AlCd2CuS4 (space group I-4, No. 82) was studied in HSE06, where its total magnetic moment per atom equals 0.00 μB per atom.

Within RPBE, the (103) In2Mg surface (space group I4/mmm, No. 139) (remark: relaxed again to a volume 9% larger than its try's) is found to have a ΔE_H (RPBE) of 0.21 eV.

the (110) Ag8AlCd16Ga7S32 surface (space group Cm, No. 8) was studied in r²SCAN, where its surface energy γ equals 0.36 J/m².

Within r²SCAN, Co3Ni5 (space group Cmmm) is found to have a D_calc of 9.19 g/cc, an energy above the convex hull of competing phases of 17 meV per atom, a cohesion energy of 4.68 eV per atom and a D(E_F) of 0.80 per eV per atom.

Within r2SCANh, Cu12NO16P3 (space group P3m1, No. 156) is found to have an E_f of -1.00 eV per atom.

pyrochlore In2Mn2O7 was studied in HSE06, where its total magnetic moment per atom equals 0.55 μB per atom.

Within r2SCAN+rVV10, Bi2CsTl3 (space group P6/mmm, No. 191) is found to have a total magnetic moment per atom of 0.00 μB per atom.

Within r2SCAN+rVV10, HP-bismuth oxide (space group P31c, No. 159) is found to have a bulk modulus B_0 of 52 GPa. When it is measured, the bulk modulus is 32.8 GPa (equation of state from high-pressure diffraction).

Within r²SCAN, AgF6K3 (space group P2_1/c, No. 14) (remark: the magnetic order is undecided) is found to have a total magnetic moment per atom of 0.20 μB per atom.

Mo2Se3Te (space group Cmce, No. 64) was studied in the study of doping limits (r2SCAN+rVV10, against HSE06's band edges), where its n-type Fermi-level pinning position below the conduction band edge equals -0.92 eV.

NaPrTe2 (space group R-3m, No. 166) was studied in r2SCAN+rVV10, where its volume equals 33.5 Å³ per atom. In experiments on NaPrTe2 (Fd-3m), the volume is 33.19 Å³/atom (diffraction).

Within HSE06, O6Sn2Ti (space group P4_2/mnm, No. 136) is found to have a computed bandgap energy of 3.58 eV.